With PBE, we obtain for layered hexagonal aluminum nitride ((10-10) biaxial strain, ε = -1.5%) a volume of 9.8 Å³ per atom. As measured, unstrained AlN (P63mc) has a volume of 10.43 Å³/atom (diffraction).
Calculations on the scandium gallium oxide Sc3GaO6 [R3] (under 10 GPa pressure) with CHGNet 0.3.0 (machine-learned potential) yield a volume of 11.5 Å³ per atom.
Calculations on ordered PbHf0.5Zr0.5O3 [R3m] (+1% [11-20] uniaxial strain) with MACE-MPA-0 (machine-learned potential) yield a volume of 15.1 Å³ per atom.
With PBE, we obtain for Al2CS [R3m] ((0001) biaxial strain, ε = -2.4%) a volume of 15.1 Å³ per atom.
Calculations on CoVO4 [Cmmm] (-1% biaxial strain in the (100) plane) with PBE yield a volume of 9.2 Å³ per atom.
Calculations on LiMn3Fe2O8 [R3m] (at 6 GPa) with SevenNet-l3i5 (machine-learned potential) yield a volume of 10.5 Å³ per atom.
With PET-OMAD-S (machine-learned potential), we obtain for the sodium lanthanum hafnium oxide NaLaHf2O6 [I-42m] (under 4 GPa pressure) a volume of 12.9 Å³ per atom.
Calculations on calcite-type strontium carbonate [R-3c] with PBEsol+D3 yield a volume of 14.1 Å³ per atom. In experiments on SrCO3 (Pnma), the volume is 12.76 Å³/atom (diffraction).
With PET-OMat-S (machine-learned potential), we obtain for ordered Hg0.5Zn0.5S0.5Se0.5 [P3m1] a volume of 25.2 Å³ per atom.
Calculations on ordered TiSi0.5Ge0.5 [Pmmm] ((001) biaxial strain, ε = +3%) with PBE yield a volume of 15.6 Å³ per atom.
With PBEsol, we obtain for ordered HgS0.2Se0.8 [R3m] (-1% [0001] uniaxial strain) a volume of 28.2 Å³ per atom.
With PBE, we obtain for ordered Mg0.6Zn0.4S [I4/mmm] (under 20 GPa pressure) a volume of 14.6 Å³ per atom.
With AM05, we obtain for ordered Hf0.5Zr0.5O2 [P-4m2] a volume of 11.1 Å³ per atom.
With LAK, we obtain for alpha-tin a volume of 38.1 Å³ per atom. When Sn (Fd-3m) is measured, the volume is 34.19 Å³/atom (diffraction).
Calculations on the cobalt silver arsenide CoAgAs4 [P2_1/c] with SevenNet-l3i5 (machine-learned potential) yield a volume of 18.3 Å³ per atom.
Calculations on stishovite (silica) with LDA yield a volume of 7.7 Å³ per atom. In the lab, SiO2 (P42/mnm) shows a volume of 7.77 Å³/atom (diffraction).
With PBE, we obtain for In4PN3 [P-43m] a volume of 18.4 Å³ per atom.
With PBEsol, we obtain for magnesium antimonide [P-3m1] a volume of 25.6 Å³ per atom. In experiments on it, the volume is 26.18 Å³/atom (diffraction).
With PBEsol, we obtain for TaNb2CN2 [Immm] a volume of 10.7 Å³ per atom.
Calculations on TaGe [F-43m] with PBEsol yield a volume of 24.1 Å³ per atom.
Calculations on the lead zirconium titanium oxide Pb3ZrTi2O9 [Pm] with PBE yield a volume of 14.4 Å³ per atom.
Calculations on CuCd [Pm-3m] with optB88-vdW yield a volume of 16.2 Å³ per atom.
With PET-MAD-S 1.6 (machine-learned potential), we obtain for the beryllium cadmium zinc selenide BeCd2ZnSe4 [Pm] a volume of 24.1 Å³ per atom.
With MACE-MPA-0 (machine-learned potential), we obtain for Ga2PN [Ima2] (Ima2-type ordering) a volume of 16.1 Å³ per atom.